Computed values

W2MoGeSi5 (Cm) was studied in PET-OMAD-S (machine-learned potential), where its K0 equals 206 GPa. Within DFT (r2SCAN), GaInTe₃ (R32) is found to have a K0 of 50 GPa. Within DFT (r2SCAN), As₂HfLi₅N (P4/mmm) is found to have a K0 of 68 GPa. Sb (Pm-3m) was studied in DFT (LDA), where its K0 equals 67 GPa. Experiment gives Sb (trigonal, R-3m) a bulk modulus of 38.7 GPa (single crystal, 298 K, Reuss value from single-crystal elastic constants). Within PET-MAD-S 1.6 (machine-learned potential), BaBeS₄ (P2₁/c) is found to have a K0 of 48 GPa. GaP (Fm3̄m) (in the unit cell of InP) was studied in GFN1-xTB (tight binding), where its K0 equals 58 GPa. Experimentally, unstrained GaP (zincblende, F-43m) has a bulk modulus of 88.7 GPa. Within DFT-PBEsol, AlAs₃Ga₂ (P3m1) is found to have a K0 of 70 GPa. Within SevenNet-l3i5 (machine-learned potential), Co₃GePdSi₃ (Pm) (remark: doubtful: it relaxed to a cell whose proportions differ from the given one's by over 8%) is found to have a K0 of 153 GPa. face-centered cubic Cu was studied in DFT (LDA) (remark: doubtful), where its K0 equals 199 GPa. As measured, it has a bulk modulus of 137 GPa (fcc, 298 K). Within PET-OMat-S (machine-learned potential), Ag₃Cu₂PdSn₂ (Pm) is found to have a K0 of 93 GPa. ordered Mg₀.₂₅Zn₀.₇₅S (P3m1) was studied in DFT-PBEsol, where its K0 equals 72 GPa. Within CHGNet 0.3.0 (machine-learned potential), rutile (O₂Ti) is found to have a K0 of 197 GPa. When it is measured, the bulk modulus is 206 GPa (rutile). Cd2ZnSTe2 (P3m1) was studied in MACE-MPA-0+D3(BJ) (machine-learned potential), where its K0 equals 41 GPa. Within DFT (LDA), BiSbTe₃ (R3m) is found to have a K0 of 47 GPa. In₃N₈Sc₄Y (Pm) was studied in MACE-MPA-0 (machine-learned potential), where its K0 equals 169 GPa. rock-salt HgS was studied in CHGNet 0.3.0 (machine-learned potential), where its K0 equals 61 GPa. Measurements on HgS (P3221) find a bulk modulus of 19.4 GPa (powder, high-pressure X-ray diffraction to 20 GPa).